Simulation summary

When Mo₃Si₅C₈ (space group No. 156) is calculated with MACE-MPA-0 (machine-learned potential), the lowest optical phonon frequency at Γ (imaginary shown as negative) is 54.20 cm⁻¹.

We ran OFR2 on ScFeSi (space group Pnma) (remark: doubtful: it includes the strain energy of another functional's geometry) and found that its formation enthalpy is -0.65 eV per atom.

When RhCo₅Mo₂ (space group No. 38) (ε_biax = +3% in the (010) plane) is calculated with r2SCAN, the magnetization M is 0.51 μB/atom.

When C₁₂H₈Br₂AgN₄ (space group No. 2) is calculated with r2SCAN (remark: doubtful: a missing or small moment may come from starting with too little spin, or none), the mean density of states in a window of roughly ±0.4 eV centred on E_F is 0.104 states/eV per atom.

We ran rVV10 on hcp argon (space group No. 194) and found that its cell volume per atom is 34.3 Å³/atom.

We ran PBEsol on Zn₂SeTe (space group No. 160) and found that its C33 is 104.6 GPa, its C44 is 22.42 GPa, its Voigt-Reuss-Hill Poisson ratio ν_VRH is 0.302, its v_L (polycrystal) is 4.038 km/s, its polycrystalline transverse sound velocity is 2.152 km/s and its Debye temperature derived from elastic moduli is 244.4 K.

When Ir₆Hf₃ScY₂ (space group No. 71) is calculated with rVV10+SOC, the cell volume per atom is 18.7 Å³/atom.

When CdIn₆Eu₂ (space group No. 164) is calculated with PBEsol, the cell volume per atom is 25.7 Å³/atom.

We ran r2SCAN on VBaAs₂O₈ (space group No. 12) and found that its largest on-site spin moment is 0.991 μ_B.

When Cs2AgBiCl6 double perovskite (space group Fm-3m) (-0.75% biaxial strain in the (001) plane) is calculated with PBEsol, the cell volume per atom is 30.1 Å³/atom. In experiments on unstrained Cs2AgBiCl6 (Fm-3m), the volume is 31.43 Å³/atom (293 K, diffraction).

When SnMn₄Sb₃ (space group No. 187) (up-up-down magnetic order) is calculated with PBEsol, the magnetization M is 0.46 μB/atom.

When Al₄Ge₄Te₃S (space group No. 6) is calculated with PET-OMat-S+D3(BJ) (machine-learned potential), the cell volume per atom is 26.5 Å³/atom.

When AuTi₄AsN₂ (space group No. 187) is calculated with vdW-DF-cx (remark: doubtful: it includes the strain energy of another functional's geometry), the formation enthalpy is -1.44 eV per atom.

We ran LDA on Au₂Ni₃Ti (space group No. 65) (remark: doubtful: it includes the strain energy of another functional's geometry) and found that its formation enthalpy is -0.28 eV per atom.

When B₂Al₅P₇ (space group No. 160) (at 6 GPa) is calculated with r2SCAN, the cell volume per atom is 17.1 Å³/atom.

When CoAgF₄ (space group No. 65) is calculated with HSE06, the largest on-site spin moment is 3.247 μ_B.

When caesium uranate (space group No. 65) is calculated with r2SCAN, the lowest optical phonon frequency at Γ (imaginary shown as negative) is 38.99 cm⁻¹, the average high-frequency dielectric constant is 2.846 and the mean long-wavelength refractive index is 1.687.

When KGdTe2 (space group R-3m) (+1.5% uniaxial strain along [1-100]) is calculated with TM, the largest on-site spin moment is 6.758 μ_B.

We ran PET-MAD-S 1.6 (machine-learned potential) on TlInF₆ (space group No. 147) (remark: doubtful: it relaxed to a cell whose proportions differ from the given one's by over 8%) and found that its Hill-averaged shear modulus G_H is 17.99 GPa, its Young's modulus (Voigt–Reuss–Hill average) is 44.38 GPa, its frequency of the highest optical mode at Γ in the computed cell is 591.0 cm⁻¹, its energy relative to the ordered R3̄ structure is -0.655 meV per atom, its Voigt-Reuss-Hill Poisson ratio ν_VRH is 0.233 and its v_L (polycrystal) is 2.934 km/s.

When Al₇Ti (space group No. 225) (ε_biax = +1% in the (001) plane) is calculated with HSE06, the cell volume per atom is 16.1 Å³/atom.

We ran LDA on Sb₄TeSe₃Cl₄ (space group No. 156) (ε_biax = -0.8% in the (0001) plane) and found that its electron effective mass is 0.20 m₀.

We ran MS-PBEl on AlPd₃Ni₃Ti₅ (space group No. 44) (at 9 GPa) and found that its calculated energy gap is 0.00 eV.

We ran PBEsol on ZrNi7 (space group P-6m2) (on the lattice of NbNi7) and found that its polycrystalline transverse sound velocity is 2.864 km/s and its Debye temperature derived from elastic moduli is 429.4 K.

We ran HSE12s+SOC on Hg2Zn5S7 (space group I-4m2) and found that its calculated direct band gap is 1.844 eV and its directionally averaged hole effective mass (harmonic mean) is 0.540 m₀.

We ran r2SCAN on U2Ni3Al (space group P63/mmc) (remark: doubtful) and found that its cell volume per atom is 15.1 Å³/atom.

We ran r2SCAN on Ti₂YN₃ (space group No. 139) and found that its cell volume per atom is 11.3 Å³/atom.

We ran r2SCAN on Pt₃PdGeSi₃ (space group No. 160) and found that its mean density of states in a window of roughly ±0.2 eV centred on E_F is 0.174 states/eV per atom.

When PbPdS (space group No. 29) (cell parameters taken from PdSnS) is calculated with r2SCAN, the average nearest-neighbour interatomic distance is 2.489 Å and the mean Pb-site bond distance (CN = 4) is 2.690 Å.

We ran PBEsol on AlSc₃Zn₂O₈ (space group No. 166) and found that its electron effective mass is 0.38 m₀.

We ran MACE-MPA-0 (machine-learned potential) on NbHfZnC (space group No. 10) (cell parameters taken from MgHfNbC) and found that its bulk elastic modulus is 80 GPa.

When a 2D slab of zirconium triselenide is calculated with r2SCAN, the unit-cell edge length a is 3.779 Å, the unit-cell edge length b is 5.485 Å, the average nearest-neighbour interatomic distance is 2.542 Å, the height difference Δz between the highest and lowest atoms is 6.213 Å, the smallest first-neighbour distance of zirconium is 2.738 Å and the maximum distance from Zr to its first-shell neighbors is 2.908 Å.

When Ag3AsSe3 (space group R3c) (+0.75% biaxial strain in the (0001) plane) is calculated with r2SCAN (remark: doubtful), the electron effective mass is 0.38 m₀.